Simulation summary

BaTaO2N in P4mm was studied in DFT (r2SCAN), where its volume per atom equals 14.3 Å³ per atom. Within r2SCAN+rVV10, HgZn(CN)2I in Cm is found to have a volume per atom of 28.2 Å³ per atom. As measured, CuTe (Pmmn) has a volume of 21.37 Å³/atom (diffraction). cupric telluride in #164 was studied in r2SCAN+rVV10, where its volume per atom equals 23.5 Å³ per atom. Within r2SCAN+D4, CuLi5I3Br3 in #8 is found to have a volume per atom of 28.0 Å³ per atom. Sn5Cu8Mg11Sb6 in #5 was studied in DFT (r2SCAN), where its volume per atom equals 21.1 Å³ per atom. Al7InAu8Na2 in #1 was studied in DFT (r2SCAN), where its volume per atom equals 21.1 Å³ per atom. PtLaSi in #109 was studied in DFT (r2SCAN), where its volume per atom equals 22.3 Å³ per atom. Within DFT (r2SCAN), BaI4 in P21 is found to have a volume per atom of 46.2 Å³ per atom. In experiments on Nb2O5 (C2/c), the volume is 11.91 Å³/atom (diffraction). diniobium pentoxide in #59 (no spin) was studied in r2SCAN+rVV10, where its volume per atom equals 13.9 Å³ per atom. RhLi2Si in #216 was studied in DFT (r2SCAN), where its volume per atom equals 12.2 Å³ per atom. Within DFT (r2SCAN), Be3AgLuS5 in #160 is found to have a volume per atom of 17.4 Å³ per atom. Measurements on KAgF4 (I4/mcm) find a volume of 16.17 Å³/atom (diffraction). Within DFT (r2SCAN), potassium tetrafluoroargentate in #140 is found to have a volume per atom of 16.4 Å³ per atom.